Computed values

## KBaInMoO6 (space group F-43m)
r²SCAN results
density: 5.90 g cm⁻³
energy above the lowest-energy combination of other phases: 45 meV/atom
energy of cohesion: 5.13 eV atom⁻¹

## IrO6Sc2 (space group P42/mnm, tetragonal)
HSE results
theoretical minimum direct band gap: 1.58 eV

## ScAlO3 (space group C2/m)
r2SCAN+rVV10 results
density: 3.57 g cm⁻³
energy above the lowest-energy combination of other phases: 40 meV/atom
energy of cohesion: 6.90 eV atom⁻¹
measured: ScAlO3 (perovskite, Pnma): density 4.28 g/cm³

## Ba3IrO9Sc2 (space group P-3m1, trigonal)
HSE results
enthalpy of formation: -2.66 eV atom⁻¹

## thallium hexafluorophosphate (TlPF6) (space group R-3, rhombohedral)
r2SCAN+rVV10 results
atomic volume: 13.7 A^3/atom
measured: TlPF6 (Pa-3): volume 15.64 Å³/atom (diffraction)

## AgCu2P7Sn (space group P21/m, monoclinic), temperature: 600, bands: hse06, carriers: electrons, doping: 19
AMSET without the carriers' screening of phonons (r2SCAN's bands fitted to HSE06's, with spin-orbit coupling) results
electron mobility at 600 K (AMSET): 188 cm2/V·s
electron drift mobility along the second-best axis at T = 600 K from AMSET: 165 cm2/V·s
fraction of electron scattering due to polar phonons in the pure crystal at 600 K: 78 %
Fröhlich scattering rate for electrons in the pristine material at 600 K: 13.3 per ps
μe (n = 10¹⁹ cm⁻³, 600 K, AMSET): 108 cm2/V·s
electrical conductivity σ calculated with AMSET for 10¹⁹ cm⁻³ electron doping at 600 K: 173 S/cm

## mercuric bromide (HgBr2) (space group Fd-3m, cubic)
HSE results
theoretical Eg: 2.79 eV
measured: HgBr2 (Cmc21): band gap 3.6 eV (diffuse reflectance)

## As2GaSi5SrZn (space group P-3m1, trigonal), temperature: 300
r²SCAN results
lattice thermal conductivity along the most conductive direction at 300 K (BTE, r2SCAN): 16.71 W/m·K
lattice contribution to the thermal conductivity at 300 K (directional average, single isotope per element, r2SCAN + BTE): 12.73 W/m·K
four-phonon contribution to the total scattering rate of heat-carrying phonons at 300 K (BTE, r2SCAN): 11.8 %
phonon mean free path at which the normalized cumulative κL reaches 0.5 (BTE with r2SCAN, T = 300 K): 31.3 nm
r2SCAN phonon thermal conductivity in the a direction at 300 K from Boltzmann transport theory: 16.71 W/m·K
lattice thermal conductivity along the b axis at 300 K (BTE, r2SCAN): 16.71 W/m·K

## corundum-type vanadium sesquioxide (space group R-3c, rhombohedral), double counting: following, bands: r2scan, kelvin: 600, wavelength: 633
r2SCAN+DMFT at 600 K with no U on the anions results
energy gap of the paramagnetic phase in the DMFT optical-response calculation: 0.0 eV
visible light transmittance of a 10 nm film (DMFT): 71 %
measured: V2O3 (phase not stated): band gap 0.6 eV (approximate, insulating phase below about 150 K)

## Y6BeI12 (space group P-1)
r²SCAN results
atomic volume: 39.8 A^3/atom

## CuGe2O5 (space group Pmma, orthorhombic)
r²SCAN results
atomic volume: 13.1 A^3/atom

## zinc aluminate spinel (space group Fd-3m, cubic)
r²SCAN results
enthalpy of formation: -2.90 eV atom⁻¹
measured: formation enthalpy -2071.1 kJ/mol (cubic, 298 K)

## scandium disilicate (Sc2Si2O7) (space group P21/c, monoclinic)
r2SCAN+rVV10 results
enthalpy of formation: -3.49 eV atom⁻¹

## TaNbZn4Ga2 (space group P4/mmm)
r²SCAN results
density: 9.40 g cm⁻³
energy above the lowest-energy combination of other phases: 1 meV/atom
energy of cohesion: 3.49 eV atom⁻¹
DOS at EF: 0.19 per eV per atom

## BePd2S3 (space group P-4m2), temperature: 300
Boltzmann equation in r2SCAN results
κl,avg at T = 300 K (r²SCAN): 29.2 W/m·K
lattice thermal conductivity along the least conductive direction at 300 K (BTE, r2SCAN): 9.18 W/m·K
highest-to-lowest directional ratio of lattice thermal conductivity κl at 300 K obtained by solving the BTE with r2SCAN force constants: 4.27
mean phonon Γ/ω at 300 K (r2SCAN BTE): 0.37 %
r2SCAN BTE coherent share of κ_lat at 300 K: 0.33 %

## Na3SrFe2(PO4)3 (space group C2/c)
r2SCAN+U results
maximum on-site magnetic moment: 3.44 Bohr magnetons
saturation magnetization: 0.00 T
ferromagnetic stabilization energy relative to the lowest competing magnetic order: -4 meV per magnetic atom

## cubic titanium pyrophosphate (space group Pa-3, cubic)
r²SCAN results
enthalpy of formation: -2.67 eV atom⁻¹

## Ga6LiSi (space group Imm2, orthorhombic)
r2SCAN+rVV10 results
enthalpy of formation: -0.09 eV atom⁻¹

## As2GeTe4 (space group R-3m, rhombohedral)
r2SCAN+D4 results
elastic shear modulus: 27 GPa
elastic modulus (E): 65 GPa

## β-arsenic telluride (space group R-3m, rhombohedral)
r2SCAN+rVV10 results
B0: 34 GPa
measured: bulk modulus 37 GPa (295 K, synchrotron powder XRD in a diamond anvil cell)

## BBeGaSe4 (space group I-4, tetragonal), temperature: 300
Boltzmann equation in r2SCAN+rVV10 results
average κ_lat (r2SCAN+vdW, 300 K): 15.7 W/m·K
lattice thermal conductivity along the least conductive direction at 300 K (BTE, r2SCAN): 13.61 W/m·K
highest-to-lowest directional ratio of lattice thermal conductivity κl at 300 K obtained by solving the BTE with r2SCAN force constants: 1.47
mean phonon Γ/ω at 300 K (r2SCAN BTE): 0.49 %
r2SCAN BTE coherent share of κ_lat at 300 K: 0.34 %

## LaSTe2 (space group I41/amd, tetragonal)
r2SCAN+rVV10 results
magnetization M: 0.00 Bohr magnetons per atom

## Hf8Li3MgN16Zr4 (space group P4/mmm, tetragonal)
r²SCAN results
atomic volume: 11.3 A^3/atom

## CdErHg2 (space group Fm-3m, cubic)
DFT-LDA results
enthalpy of formation: -0.49 eV atom⁻¹